Computed values

crystal, space group, system, theory, remark, result, measured
chalcopyrite copper gallium diselenide, No. 122, -, DFT (PBEsol), -, formation energy per atom -0.46 eV/atom, formation enthalpy = -316.6 kJ/mol
RhAl (rhodium aluminide), No. 166, -, DFT (PBE), -, volume 13.6 Å3/atom, -
w-aluminum nitride, -, under 6 GPa, DFT (PBEsol), -, volume 10.2 Å3/atom, AlN (P63mc) at ambient pressure: volume = 10.43 Å³/atom (diffraction)
zincblende silicon carbide, -, "ε_[110] = +1%, uniaxial", PBE+D3(BJ), doubtful: the result may have an error that comes from the set-up or the analysis, electron effective mass 0.29 m0, "unstrained SiC (zincblende, F-43m): electron mass = 0.31 m_e"